formula  space group  case  functional  remark  result  lab value
Ru-Rh-Pt compound Ru2RhPt  P4mm, tetragonal  -  PET-MAD-S 1.6 (machine-learned potential)  -  B0 258 GPa  -
hafnium zirconium nitride (HfZr3N4)  P4/mmm, tetragonal  oxygen-for-nitrogen substitution (next to 6 Zr), 1 in every 16 substituted  hybrid DFT (HSE06)  -  density of states within about 0.4 eV of the Fermi energy 0.294 states/eV per atom  -
Ga8Se3S5  Cm, monoclinic  -  BLYP+D3(BJ)  -  mh* (harmonic average over directions) 0.370 m0  -
In4Al4As5Sb3  Cm, monoclinic  phosphorus-for-arsenic substitution (site 3 of 5), 1 in every 10 substituted  HISS+SOC  -  calculated widest DOS gap near the Fermi level EF 1.083 eV; calculated E_gap (HOMO-LUMO) 1.083 eV  -
cubic ScN  -  ruthenium-for-scandium substitution, 1 in every 16 substituted  DFT (LDA)  -  calculated widest DOS gap near the Fermi level EF 0.656 eV; calculated E_gap (HOMO-LUMO) 0.000 eV  undoped ScN (Fm-3m): band gap 0.9 eV
Sr-Hg-Pb compound Sr4HgPb2  R-3m, rhombohedral  (10-11) surface plane, slab thickness = 9.6 Å  DFT (LDA)  doubtful: it includes the strain energy of another functional's geometry  surface formation energy 0.7 J/m²  -
LiF2H(10-10) slab  R-3m, rhombohedral  slab thickness = 5.2 Å  TM  doubtful: it includes the strain energy of another functional's geometry  surface formation energy 0.6 J/m²  -
francium manganese chloride (FrMnCl3)  P63/mmc, hexagonal  -  DFT (PBEsol)  -  calculated widest DOS gap near the Fermi level EF 1.003 eV; calculated E_gap (HOMO-LUMO) 1.003 eV  -
W2SeTe3  P-6m2, hexagonal  neutral vacancy on the selenium sublattice, 48 atoms per supercell, pure elements as reference  TM  doubtful: it includes the strain energy of another functional's geometry  formation enthalpy 4.1 eV  -
Ga3AlP2Sb2  R3m, rhombohedral  -  SevenNet-0 (machine-learned potential)  -  lowest optical-branch frequency at the BZ center (negative for an imaginary mode) 28.17 cm-1  -
Y-Sc-Pd-Zn compound YSc2Pd4Zn  R-3m, rhombohedral  lanthanum-for-yttrium substitution, 1 in every 4 substituted  rev-vdW-DF2  doubtful: it includes the strain energy of another functional's geometry  ΔE_sub 0.6 eV  -
orthorhombic NiGe  Pnma  -  DFT (r2SCAN)  -  lattice parameter a 5.326 Å; unit-cell parameter b 3.434 Å; lattice parameter c 5.807 Å; crystallographic density Dx 8.213 g/cm3; mean NN distance 2.324 Å; minimum atomic pair distance r_min 2.324 Å  a = 5.381, b = 3.428, c = 5.811 Å (on the paper's own axes)
LaZnAl  C2/m  (110) surface, 7.9 Å film  hybrid DFT (HSE06)  -  density of states within about 0.2 eV of the Fermi energy 0.585 states/eV per atom  -
Ta-Rh-Ni-Cu compound TaRhNiCu  I-4m2, tetragonal  (100) surface plane, slab thickness = 3.8 Å  DFT (r2SCAN)  -  mean NN distance 2.511 Å; slab thickness between the outermost nuclei 2.375 Å; minimum atomic pair distance r_min 2.439 Å  -
calcium magnesium telluride (Ca4MgTe5)  R-3m, rhombohedral  (11-20) surface plane, slab thickness = 4.4 Å  DFT (PBEsol)  -  surface formation energy 0.5 J/m²  -
gamma-CsPbI3(001) slab  Pnma, orthorhombic  slab thickness = 8.8 Å  hybrid DFT (HSE06)  -  calculated energy band gap 3.4 eV  -